Calculated properties

[TM] Mg2TaN3 (C2/m), molybdenum on the tantalum site, substitution level 1/6: theoretical widest gap near the Fermi level = 1.030 eV, theoretical gap between filled and empty levels = 0.000 eV
[HSE06] Fr2MgH4 (I4/mmm), neutral native hydrogen interstitial, periodic cell with 35 atoms: theoretical widest gap near the Fermi level = 2.234 eV, theoretical gap between filled and empty levels = 1.455 eV, net spin moment of the cell = 1 μB
[HSE06] Cu2MoTe4 (I-4), neutral copper-site vacancy, periodic cell with 35 atoms: theoretical widest gap near the Fermi level = 0.703 eV, theoretical gap between filled and empty levels = 0.000 eV
[r2SCAN+D3(BJ)] GaSH (P1), aluminum on the gallium site (site 2 of 2), substitution level 1/8: theoretical widest gap near the Fermi level = 2.567 eV, theoretical gap between filled and empty levels = 2.567 eV
[HSE06] TiSn3S4Se4 (C2): theoretical widest gap near the Fermi level = 0.891 eV, theoretical gap between filled and empty levels = 0.891 eV
[r2SCAN+D3(BJ)] WMo3S6Se2 (Imm2), neutral selenium-site vacancy, periodic cell with 24 atoms: theoretical widest gap near the Fermi level = 0.520 eV, theoretical gap between filled and empty levels = 0.520 eV
[LDA] ilmenite-type zinc metagermanate: theoretical widest gap near the Fermi level = 2.439 eV, theoretical gap between filled and empty levels = 2.439 eV
[HISS] palmierite-type Ba3Nb2O8, silicon on the oxygen site (2-fold site), substitution level 1/32: theoretical widest gap near the Fermi level = 2.465 eV, theoretical gap between filled and empty levels = 2.465 eV, net spin moment of the cell = 2 μB, largest spin moment on one atom = 0.684 μB
[LDA] Mg2Sn3ZnO6 (Pm): theoretical widest gap near the Fermi level = 1.114 eV, theoretical gap between filled and empty levels = 1.114 eV
[HSE06] In3Ga4Sb7 (I-4m2): theoretical widest gap near the Fermi level = 0.412 eV, theoretical gap between filled and empty levels = 0.412 eV
[HSE06] Cs2IrOCl5 (Cmcm): theoretical widest gap near the Fermi level = 2.589 eV, theoretical gap between filled and empty levels = 2.589 eV, largest spin moment on one atom = 0.881 μB
[HISS] high-pressure clinoenstatite (MgSiO3) (C2/c), C substituting for Si, 12.5% C: theoretical widest gap near the Fermi level = 8.016 eV, theoretical gap between filled and empty levels = 8.016 eV [expt.: undoped MgSiO3 (enstatite, Pbca): band gap 8.8 eV (300 K, normal-incidence specular reflectance)]
[PBEsol] Ge4Si (C2/m), neutral Ge-on-Si antisite, 30-atom cell: theoretical widest gap near the Fermi level = 0.301 eV, theoretical gap between filled and empty levels = 0.301 eV [expt.: undoped Ge0.8Si0.2 (alloy, Fd-3m): band gap 0.86 eV (single crystal)]
[HSE06] SrSn2Se3 (P-3m1), neutral native strontium interstitial, periodic cell with 24 atoms: theoretical widest gap near the Fermi level = 0.944 eV, theoretical gap between filled and empty levels = 0.944 eV
[PBEsol] SrN6 (Fddd): theoretical widest gap near the Fermi level = 3.629 eV, theoretical gap between filled and empty levels = 3.629 eV
[r2SCAN+rVV10] GaAl2P3 (P21): theoretical widest gap near the Fermi level = 2.031 eV, theoretical gap between filled and empty levels = 2.031 eV
[DD-r2SCANH] orthorhombic LaInO3 (Pnma): theoretical widest gap near the Fermi level = 5.294 eV, theoretical gap between filled and empty levels = 5.294 eV
[TPSSh] KZnP (P-6m2), mercury on the zinc site, 4.17% Hg-doped (remark: doubtful: the k-mesh, or the interpolation on it, may be too coarse): theoretical widest gap near the Fermi level = 1.396 eV, theoretical gap between filled and empty levels = 1.396 eV
[HSE06] 3R β-CuCNS (R3m), Te substituting for N, 1 in 13: theoretical widest gap near the Fermi level = 1.154 eV, net spin moment of the cell = 1 μB, largest spin moment on one atom = 0.357 μB [expt.: undoped CuCNS (beta, hexagonal (rhombohedral), R3m): band gap 3.6 eV (powder, UV-visible absorption)]
[PBEsol] GaAl3P2As2 (P-4m2), tin on the aluminum site (next to 4 As), substitution level 1/12: theoretical widest gap near the Fermi level = 1.113 eV, theoretical gap between filled and empty levels = 0.000 eV
[DD-PBE0] NaAgTl2F6 (R3): theoretical widest gap near the Fermi level = 5.426 eV, theoretical gap between filled and empty levels = 5.426 eV
[GW (G0W0@r2SCAN)] CdHg2ZnTe4 (P-4m2): theoretical widest gap near the Fermi level = 0.632 eV, theoretical gap between filled and empty levels = 0.632 eV
[DSH] HfSn3S6Se2 (C2/m): theoretical widest gap near the Fermi level = 1.470 eV, theoretical gap between filled and empty levels = 1.470 eV
[DD-r2SCANH] M-yttrium orthotantalate (C2/c), ruthenium on the tantalum site, substitution level 1/4: theoretical widest gap near the Fermi level = 3.496 eV, theoretical gap between filled and empty levels = 3.496 eV, net spin moment of the cell = 3 μB, largest spin moment on one atom = 2.110 μB [expt.: undoped YTaO4 (C2/c): optical gap 5.0 eV (single crystal, absorption edge from Tauc plots of polarized transmittance)]
[HSE12] Tl2InTiCl6 (R-3), manganese on the titanium site, substitution level 1/4 (remark: doubtful: the k-mesh, or the interpolation on it, may be too coarse): theoretical widest gap near the Fermi level = 2.084 eV, theoretical gap between filled and empty levels = 0.449 eV
[r²SCAN] In4P2AsSb (P-4m2), neutral arsenic antisite on the phosphorus site, periodic cell with 32 atoms: theoretical widest gap near the Fermi level = 0.214 eV, theoretical gap between filled and empty levels = 0.214 eV
[r2SCAN+D3(BJ)] Ga8Te3SeS4 (P1), neutral Te interstitial, 32-atom cell: theoretical widest gap near the Fermi level = 0.827 eV, theoretical gap between filled and empty levels = 0.827 eV
[HSE06] KNaZnO2 (C2/c): theoretical widest gap near the Fermi level = 3.396 eV, theoretical gap between filled and empty levels = 3.396 eV
[r2SCAN+D3(BJ)] CsRbAgSb (P21/m), radium on the rubidium site, substitution level 1/8: theoretical widest gap near the Fermi level = 1.306 eV, theoretical gap between filled and empty levels = 0.000 eV
[DD-r2SCANH] barytocalcite BaCaC2O6, silicon on the carbon site (site 2 of 2), substitution level 1/8: theoretical widest gap near the Fermi level = 8.841 eV, theoretical gap between filled and empty levels = 8.841 eV
[HISS] orthorhombic CaZrO3 (Pnma): theoretical widest gap near the Fermi level = 6.599 eV, theoretical gap between filled and empty levels = 6.599 eV
[r2SCAN0] MgZn2S3 (Cmc21), neutral oxygen interstitial defect, periodic cell with 48 atoms: theoretical widest gap near the Fermi level = 4.882 eV, theoretical gap between filled and empty levels = 4.882 eV